W2Re2S4TeSe3 [Pm, monoclinic], under an applied pressure of 1.5 GPa | PBE+D3(BJ) | average volume per atom: 18.5 Å^3/atom
KSbO3 [R-3, rhombohedral], under +4.5% shear between [0001] and [11-20] | PBE | mean nearest-neighbor separation: 2.135 Å | shortest bond length from Sb to its first coordination sphere: 2.026 Å | longest center-to-vertex distance in the Sb coordination polyhedron: 2.054 Å
ordered Li3P0.5As0.5 [P-6m2, hexagonal], +4.5% (10-10) biaxial strain | SCAN | m_e*: 0.32 m_0
Li8S3O [Pm-3m, cubic] | PBE | hole effective mass (harmonic mean over directions): 0.790 m_0
ordered Sn0.375Si0.125Ge0.5 [P-43m, cubic], +1.6% (001) biaxial strain | GFN1-xTB (tight binding) | E_strained − E_unstrained: 3.352 meV per atom | average in-plane normal stress (+ tensile, − compressive): 1.218 GPa
AlBN2 [Pmm2] | rSCAN | m_e*: 0.48 m_0
TaWMo2Ge4Si4 [Imm2], at 5 GPa | PBE | longest center-to-vertex distance in the Ge coordination polyhedron: 2.742 Å | (V − V_0)/V_0: -2.606 %
LiPt7 [Fm-3m, cubic], [110] axis strained uniaxially by +0.8% | PBE | calculated band gap E_g: 0.00 eV
ordered Hf0.5Zr0.5N [P-6m2, hexagonal], [1-100] axis strained uniaxially by -1.5% | PBEsol | unit cell dimension a: 3.110 Å | c-axis lattice parameter: 5.428 Å | mass density: 10.78 g/cm^3 | mean nearest-neighbor separation: 2.235 Å | shortest bond length from N to its first coordination sphere: 2.228 Å | longest center-to-vertex distance in the N coordination polyhedron: 2.278 Å
HfWO5 [I4mm], at 3 GPa | PBEsol | m_e*: 0.43 m_0
Y6ScInN8 [R-3m, rhombohedral] | r2SCAN | m_e*: 0.34 m_0
Ge2N2O [Cmc21, orthorhombic] | MACE-MPA-0 (machine-learned potential) | average volume per atom: 14.2 Å^3/atom [experimental value: volume = 13.68 Å³/atom (diffraction)]
PbSi5C4Ge2 [P3m1, trigonal] | SevenNet-0 (machine-learned potential) | average volume per atom: 15.2 Å^3/atom
InGa3Se3S [P3m1, trigonal], [0001] axis strained uniaxially by +0.5% | PBE+D3(BJ) | calculated band gap E_g: 0.83 eV
B1 InN | SCAN | average volume per atom: 12.5 Å^3/atom [experimental value: InN (P63mc): volume = 15.39 Å³/atom (diffraction)]
BaCu2O2 [I41/amd], -4.5% biaxial strain in the (100) plane, other dimensions held | PW91 | calculated direct band gap: 1.077 eV
Zr2TiMoSe8 [P2/m, monoclinic], [010] axis strained uniaxially by -4.5% | SCAN | calculated band gap E_g: 0.00 eV
CoNiSi4 [P4/mmm, tetragonal] | PBE+D2 | average DOS within approximately ±0.2 eV of the Fermi level: 0.198 states/eV per atom
Sc5Ga2N7 [R-3m, rhombohedral] | PET-OMat-S (machine-learned potential) | lowest zone-center optical phonon frequency (negative if imaginary): -147.5 cm^-1
Ba2SnPbO6 [Fm-3m, cubic], +2% (001) biaxial strain | PBE | mass density: 7.247 g/cm^3 | mean nearest-neighbor separation: 2.288 Å | shortest bond length from Ba to its first coordination sphere: 3.030 Å | longest center-to-vertex distance in the Ba coordination polyhedron: 3.075 Å | out-of-plane strain ε_⊥ for the (001) orientation: -1.019 %
CoNiSi2 [P21, monoclinic], +2% [001] uniaxial strain, lateral dimensions fixed | PBE | mean nearest-neighbor separation: 2.351 Å | shortest bond length from Si to its first coordination sphere: 2.334 Å | longest center-to-vertex distance in the Si coordination polyhedron: 2.838 Å
AlN [Fm-3m], +1.6% biaxial strain in the (111) plane | MEAM (force field) | average volume per atom: 8.8 Å^3/atom [experimental value: unstrained AlN (P63mc): volume = 10.43 Å³/atom (diffraction)]
ZnAl2SiO6 [P-3m1, trigonal] | PBE+D3(BJ) | calculated band gap E_g: 0.56 eV
Cd3ZnTe2Se2 [Amm2] | r2SCAN | average volume per atom: 30.3 Å^3/atom
Cu2CoNi [I-4m2, tetragonal] | PET-OMat-S (machine-learned potential) | incompressibility: 172 GPa
beta-quartz SiO2, (11-20) plane strained biaxially by -3.6%, remaining dimensions unchanged | PBE0@PBE | calculated direct band gap: 8.632 eV [experimental value: unstrained SiO2 (P42/mnm): optical gap = 8.75 eV (single crystal, 290 K, optical absorption threshold)]
Mg2GeSiO6 [R3], +0.5% biaxial strain in the (0001) plane | r2SCAN | hole effective mass (harmonic mean over directions): 2.381 m_0
Ba6TiSiO10 [I-42m, tetragonal] | PBEsol (remark: doubtful) | hole effective mass (harmonic mean over directions): 1.162 m_0
ordered Si0.5Sn0.5 [Pmma, orthorhombic], (100) plane strained biaxially by -3.6%, remaining dimensions unchanged | PBE | calculated band gap E_g: 0.00 eV
PtSSe, sheet | LDA (remark: doubtful) | ionization potential (IP): 6.24 eV
NbPtS4 [C2/m, monoclinic], under an applied pressure of 1.5 GPa | PBE+D3(BJ) | average DOS within approximately ±0.2 eV of the Fermi level: 0.622 states/eV per atom
YTaO4 [I41md, tetragonal] | SevenNet-0 (machine-learned potential) | G_Hill: 61.28 GPa | E_Hill: 164.2 GPa | C11: 344.0 GPa | C12: 16.02 GPa | C13: 120.2 GPa | C33: 357.6 GPa [experimental value: YTaO4 (P2/c): Young's modulus = 182 GPa (film, nanoindentation)]